{"formula": "AuPd₂CuSn₂", "sg": "P3m1", "case": "under uniaxial strain of +0.5% in the [11̄00] direction", "xc": "DFT-r2SCAN", "a-axis lattice constant [Å]": 4.541, "c-axis length [Å]": 5.753, "mass density [g cm⁻³]": 11.57, "mean nearest-neighbour (NN) spacing [Å]": 2.693, "longest Cu bond length in the first coordination shell [Å]": 3.474, "mean lateral strain ε_lat [%]": -0.272}
{"formula": "Hg₇Al", "sg": "Fm3̄m", "xc": "DFT-r2SCAN", "a-axis lattice constant [Å]": 9.259, "mass density [g cm⁻³]": 11.97, "mean nearest-neighbour (NN) spacing [Å]": 3.274}
{"formula": "PtAg3", "sg": "Pm-3m", "case": "at 12 GPa", "xc": "DFT-r2SCAN", "a-axis lattice constant [Å]": 3.960, "mass density [g cm⁻³]": 13.87, "mean nearest-neighbour (NN) spacing [Å]": 2.800, "shortest Pt nearest-neighbour distance [Å]": 2.800, "longest Pt bond length in the first coordination shell [Å]": 2.800, "volume strain εV [%]": -6.891}
{"formula": "Ni₃Co", "sg": "P6₃/mmc", "case": "+1.2% (0001) biaxial strain", "xc": "DFT-PBEsol", "a-axis lattice constant [Å]": 4.956, "c-axis length [Å]": 3.971, "mass density [g cm⁻³]": 9.240, "mean nearest-neighbour (NN) spacing [Å]": 2.444, "shortest Ni nearest-neighbour distance [Å]": 2.444, "longest Ni bond length in the first coordination shell [Å]": 2.489}
{"formula": "Be₂HgZnTeSe₃", "sg": "Cm", "xc": "DFT-r2SCAN", "a-axis lattice constant [Å]": 27.63, "lattice parameter b [Å]": 3.977, "c-axis length [Å]": 6.875, "mass density [g cm⁻³]": 5.884, "mean nearest-neighbour (NN) spacing [Å]": 2.390, "β (conventional cell) [deg]": 104.3}
{"formula": "Ti₄Ag₃AuZn₈", "sg": "I4/mmm", "xc": "DFT-PBEsol", "a-axis lattice constant [Å]": 7.961, "c-axis length [Å]": 7.712, "mass density [g cm⁻³]": 8.392, "mean nearest-neighbour (NN) spacing [Å]": 2.760}
{"formula": "UCoAl", "sg": "P-62m", "lab value": "a = 6.686, c = 3.966 Å", "xc": "DFT-PBEsol", "a-axis lattice constant [Å]": 6.441, "c-axis length [Å]": 3.984, "mass density [g cm⁻³]": 11.28, "mean nearest-neighbour (NN) spacing [Å]": 2.587, "shortest Al nearest-neighbour distance [Å]": 2.506, "longest Al bond length in the first coordination shell [Å]": 3.102}
{"formula": "W₆PtRh", "sg": "P4/mmm", "case": "under uniaxial strain of -2% in the [001] direction", "xc": "DFT-r2SCAN", "a-axis lattice constant [Å]": 3.997, "c-axis length [Å]": 7.763, "mass density [g cm⁻³]": 18.75, "mean nearest-neighbour (NN) spacing [Å]": 2.781, "shortest W nearest-neighbour distance [Å]": 2.775, "longest W bond length in the first coordination shell [Å]": 2.827}
{"formula": "Sc₂CrAuC", "sg": "Cmmm", "case": "ferromagnetic alignment", "xc": "DFT-PBEsol", "a-axis lattice constant [Å]": 6.347, "lattice parameter b [Å]": 6.348, "c-axis length [Å]": 3.809, "mass density [g cm⁻³]": 7.593, "mean nearest-neighbour (NN) spacing [Å]": 2.248}
{"formula": "Cr₅B₃", "sg": "I4/mcm", "case": "+1.5% (001) biaxial strain", "lab value": "unstrained Cr5B3 (Cr5B3 type, I4/mcm): a = 5.46 Å", "xc": "DFT-r2SCAN", "a-axis lattice constant [Å]": 5.491, "c-axis length [Å]": 9.773, "mass density [g cm⁻³]": 6.591, "mean nearest-neighbour (NN) spacing [Å]": 2.093, "shortest B nearest-neighbour distance [Å]": 1.829, "longest B bond length in the first coordination shell [Å]": 2.443}
{"formula": "LiSeAsS", "sg": "Cm", "xc": "DFT-r2SCAN", "a-axis lattice constant [Å]": 5.448, "lattice parameter b [Å]": 5.367, "c-axis length [Å]": 5.650, "mass density [g cm⁻³]": 3.886, "mean nearest-neighbour (NN) spacing [Å]": 2.371, "β (conventional cell) [deg]": 93.64}
{"formula": "Fe₃Ni₅", "sg": "P4/mmm", "xc": "DFT-r2SCAN", "a-axis lattice constant [Å]": 2.500, "c-axis length [Å]": 14.05, "mass density [g cm⁻³]": 8.716, "mean nearest-neighbour (NN) spacing [Å]": 2.483, "shortest Fe nearest-neighbour distance [Å]": 2.497, "longest Fe bond length in the first coordination shell [Å]": 2.503}